Simulation summary

DFT-r2SCAN run on cubic Laves phase V2Hf finished: μ_spin(V) = 1.06 μ_B
r2SCAN+D3 run on hexagonal VSi2 finished: μ_spin(V) = 0.16 μ_B
DFT-PBE run on rocksalt VO (space group Fm-3m) finished: μ_spin(V) = 1.72 μ_B
DFT-PBE run on Sr2V3O18Se5 (space group Pnma) finished: μ_spin(V) = 0.66 μ_B
LAK run on VRu2Si (space group Fm-3m) finished: μ_spin(V) = 0.99 μ_B
r2SCAN+D3 run on C15 ZrV2 (space group Fd-3m) finished: μ_spin(V) = 1.05 μ_B
revTPSS run on Au2V (space group Cmcm) finished: μ_spin(V) = 1.82 μ_B
MS2 run on A15 V3Si (space group Pm-3n) finished: μ_spin(V) = 0.15 μ_B
r2SCAN+D4 run on VNaSi2O6 pyroxene finished: μ_spin(V) = 1.49 μ_B
RPBE run on 1T-VCl2 (remark: it relaxed far from the starting structure) finished: μ_spin(V) = 2.42 μ_B
B3LYP run on D022 VPt3 (space group I4/mmm) finished: μ_spin(V) = 1.90 μ_B, μ_spin(Pt) = 0.27 μ_B [measured: VPt3 (phase not stated): ordered moment 1 μB (for V, 1.7 K, atomically ordered)]
r2SCAN0 run on 1T-VSe2 finished: μ_spin(V) = 1.40 μ_B
optB86b-vdW run on V5Ge3 (space group I4/mcm) finished: μ_spin(V) = 0.00 μ_B
revTPSS run on corundum-type V2O3 (space group R-3c) finished: μ_spin(V) = 1.20 μ_B [measured: ordered moment 1.2 μB (for V)]
r2SCAN-L run on VCl3 (space group R-3) finished: μ_spin(V) = 1.70 μ_B
PBEsol with its own U and V run on lacunar spinel V4GaS8 (space group F-43m), based on the r2SCAN crystal structure finished: μ_spin(V) = 1.78 μ_B [measured: V4GaS8 (R3m): ordered moment 0.3 μB (for V, the larger of two sites' moments, at 1.5 K, by neutron diffraction, on a powder)]
PBE0 run on Magnéli phase V5O9 (space group P-1) finished: μ_spin(V) = 1.53 μ_B
r2SCAN+rVV10 run on MoPt2-type Pt2V (space group Immm) finished: μ_spin(V) = 1.02 μ_B
SCAN run on VOCl (space group Pmmn) finished: μ_spin(V) = 1.48 μ_B [measured: ordered moment 1.3 μB (for V, roughly, at 2 K, by neutron diffraction, on a powder)]
DFT-r2SCAN run on VLaI5O16 (space group P21/c) finished: μ_spin(V) = 0.70 μ_B
revPBE run on A15 V3Sn (space group Pm-3n) finished: μ_spin(V) = 0.00 μ_B
revPBE+D3 run on A15 V3Ge finished: μ_spin(V) = 0.00 μ_B
r2SCAN+D4 run on Co3V (space group P63/mmc) finished: μ_spin(V) = 1.17 μ_B, μ_spin(Co) = 1.19 μ_B
DFT (LDA) run on AlV4S8 (space group F-43m) finished: μ_spin(V) = 0.00 μ_B
DFT-PBE run on MoVO5 (space group P4/n) finished: μ_spin(V) = 0.49 μ_B [measured: ordered moment 0.41 μB (for V, 2 K, neutron powder diffraction)]
B3LYP run on D022 Al3V finished: μ_spin(V) = 0.00 μ_B
DFT-r2SCAN run on A15 V3Ga (space group Pm-3n) finished: μ_spin(V) = 1.19 μ_B
OFR2 run on rocksalt VN (space group Fm-3m) finished: μ_spin(V) = 0.00 μ_B
HSE06+D3 run on V (space group Im-3m) finished: μ_spin(V) = 0.53 μ_B
HSEsol run on V2CAs MAX phase finished: μ_spin(V) = 0.00 μ_B
B3LYP run on calcite-type VBO3 finished: μ_spin(V) = 1.61 μ_B
BEEF-vdW run on Ru2VGe (space group Fm-3m) finished: μ_spin(V) = 1.00 μ_B